When YSc5N6 (P-3m1) is calculated with PBE, the unit cell dimension a is 3.243 Å and the unit-cell edge length c is 15.88 Å.
When W3MoSe6Te2 (P3m1) is calculated with rev-vdW-DF2, the unit cell dimension a is 3.360 Å and the unit-cell edge length c is 26.65 Å.
We ran PBE on Fe<sub>2</sub>PtPd (#47) and found that its unit cell dimension a is 2.722 Å, its b-axis lattice constant is 3.763 Å, its unit-cell edge length c is 5.447 Å, its volumetric mass density is 12.30 g/cm³, its average distance from each atom to its closest neighbor is 2.689 Å and its minimum interatomic distance is 2.685 Å.
We ran PBE+D3(BJ) on Bi substituting for Te (next to 1 Mo and 2 W) in W<sub>3</sub>MoSe<sub>4</sub>Te<sub>4</sub> (#25) (with 25% bismuth) and found that its unit cell dimension a is 3.332 Å, its b-axis lattice constant is 13.67 Å, its unit-cell edge length c is 5.859 Å, its average nearest-neighbor distance at the 3-coordinate dopant site is 2.916 Å and its atomic volume change ΔΩ/Ω<sub>0</sub> is 0.707 %.
When In2GaAl3N6 (P31m) is calculated with PBE, the unit cell dimension a is 5.689 Å, the unit-cell edge length c is 5.362 Å, the volumetric mass density is 5.130 g/cm³, the average distance from each atom to its closest neighbor is 1.953 Å and the minimum interatomic distance is 1.890 Å.
We ran PBEsol on Zn substituting for Si in B20 MnSi (with 12.5% zinc) and found that its unit cell dimension a is 4.501 Å, its average nearest-neighbor distance at the 13-coordinate dopant site is 2.596 Å and its atomic volume change ΔΩ/Ω<sub>0</sub> is 1.966 %.
When Ga substituting for Zn in ordered Mg<sub>0.5</sub>Zn<sub>0.5</sub>O (#166) (on 1 of 7 sublattice sites) is calculated with PBEsol, the unit cell dimension a is 3.026 Å, the unit-cell edge length c is 14.70 Å, the average nearest-neighbor distance at the 6-coordinate dopant site is 2.082 Å and the atomic volume change ΔΩ/Ω<sub>0</sub> is 1.882 %.
When SiO<sub>2</sub> (#181) is calculated with PBEsol, the unit cell dimension a is 5.107 Å, the unit-cell edge length c is 5.588 Å, the volumetric mass density is 2.372 g/cm³, the average distance from each atom to its closest neighbor is 1.625 Å and the mean nearest-neighbour (NN) distance of silicon for a coordination number of 4 is 1.625 Å. In the lab, it shows a = 5.02, c = 5.48 Å (β-quartz) and a density of 2.533 g/cm³ (β-quartz, high-temperature phase).
When orthorhombic TiNiSi is calculated with PBE, the unit cell dimension a is 6.159 Å, the b-axis lattice constant is 3.663 Å, the unit-cell edge length c is 7.030 Å, the volumetric mass density is 5.638 g/cm³, the average distance from each atom to its closest neighbor is 2.401 Å and the minimum interatomic distance is 2.308 Å. Experimentally, it has a = 6.139 Å (powder, Guinier X-ray diffraction, on the paper's own axes).
We ran r2SCAN on Ge substituting for In (site 2 of 2) in In2GaAlAs4 (R3m) (25% Ge) and found that its unit cell dimension a is 4.180 Å, its unit-cell edge length c is 39.98 Å, its average nearest-neighbor distance at the 4-coordinate dopant site is 2.482 Å and its atomic volume change ΔΩ/Ω<sub>0</sub> is -1.476 %.
We ran PBEsol on V<sub>3</sub>As<sub>2</sub>Se<sub>3</sub> (#157) and found that its unit cell dimension a is 7.016 Å and its unit-cell edge length c is 3.205 Å.
When ZnZrO<sub>3</sub> (#161) is calculated with PBEsol, the unit cell dimension a is 5.293 Å, the unit-cell edge length c is 14.36 Å, the volumetric mass density is 5.852 g/cm³, the average distance from each atom to its closest neighbor is 2.012 Å and the mean nearest-neighbour (NN) distance of zirconium for a coordination number of 6 is 2.103 Å.
When a 2D sheet of TaWS<sub>4</sub> is calculated with PBEsol, the unit cell dimension a is 3.233 Å, the b-axis lattice constant is 5.610 Å, the average distance from each atom to its closest neighbor is 2.415 Å, the distance between the outermost atomic planes is 3.123 Å and the mean nearest-neighbour (NN) distance of tungsten for a coordination number of 6 is 2.412 Å.
When alpha-Pt<sub>2</sub>Si is calculated with PBEsol, the unit cell dimension a is 3.928 Å and the unit-cell edge length c is 5.951 Å. When Pt2Si (I4/mmm) is measured, a = 3.948, c = 5.963 Å (diffraction).
We ran PBE+D3(BJ) on As substituting for S in WSSe (#164) (on 1 of 8 sublattice sites) and found that its unit cell dimension a is 3.228 Å, its unit-cell edge length c is 12.35 Å, its average nearest-neighbor distance at the 3-coordinate dopant site is 2.529 Å and its atomic volume change ΔΩ/Ω<sub>0</sub> is 0.028 %.
We ran r²SCAN+D3(BJ) on Ge substituting for Al (site 4 of 4) in ordered AlSe<sub>0.75</sub>S<sub>0.25</sub> (#156) (on 1 of 16 sublattice sites) and found that its unit cell dimension a is 3.691 Å, its unit-cell edge length c is 16.20 Å, its average nearest-neighbor distance at the 4-coordinate dopant site is 2.488 Å and its atomic volume change ΔΩ/Ω<sub>0</sub> is -1.163 %.
When ordered Hf<sub>0.75</sub>Zr<sub>0.25</sub>O<sub>2</sub> (#111) is calculated with PBEsol, the unit cell dimension a is 5.049 Å and the unit-cell edge length c is 5.152 Å.
When TiFeS<sub>2</sub> (#164) is calculated with PBE, the unit cell dimension a is 3.352 Å, the unit-cell edge length c is 5.971 Å, the volumetric mass density is 4.796 g/cm³, the average distance from each atom to its closest neighbor is 2.433 Å and the minimum interatomic distance is 2.422 Å.
When HfSi2N4 (Pm) is calculated with LDA, the unit cell dimension a is 7.689 Å, the b-axis lattice constant is 3.044 Å and the unit-cell edge length c is 7.766 Å.
We ran LDA on Ga<sub>3</sub>Nb<sub>3</sub>N<sub>8</sub> (#174) and found that its unit cell dimension a is 8.343 Å, its unit-cell edge length c is 3.267 Å, its volumetric mass density is 5.059 g/cm³, its average distance from each atom to its closest neighbor is 1.875 Å and its mean nearest-neighbour (NN) distance of gallium for a coordination number of 4 is 1.924 Å.
When TiRuO<sub>4</sub> (#65) is calculated with PBE, the unit cell dimension a is 6.547 Å, the b-axis lattice constant is 6.662 Å, the unit-cell edge length c is 2.968 Å, the volumetric mass density is 5.463 g/cm³, the average distance from each atom to its closest neighbor is 1.971 Å and the minimum interatomic distance is 1.955 Å.
We ran PBEsol on Se substituting for Te (next to 1 Cd and 3 Mg) in MgCdZnTe<sub>3</sub> (#186) (on 1 of 18 sublattice sites) and found that its unit cell dimension a is 4.449 Å, its unit-cell edge length c is 22.00 Å, its average nearest-neighbor distance at the 4-coordinate dopant site is 2.599 Å and its atomic volume change ΔΩ/Ω<sub>0</sub> is -1.262 %.
When ordered CdS<sub>0.5</sub>Se<sub>0.5</sub> (#166) is calculated with r2SCAN, the unit cell dimension a is 3.943 Å, the unit-cell edge length c is 19.32 Å, the volumetric mass density is 6.433 g/cm³, the average distance from each atom to its closest neighbor is 2.772 Å and the minimum interatomic distance is 2.755 Å.
When TiMo<sub>2</sub> (#69) is calculated with PBE, the unit cell dimension a is 3.150 Å, the b-axis lattice constant is 4.569 Å, the unit-cell edge length c is 13.26 Å, the volumetric mass density is 8.346 g/cm³, the average distance from each atom to its closest neighbor is 2.694 Å and the minimum interatomic distance is 2.675 Å.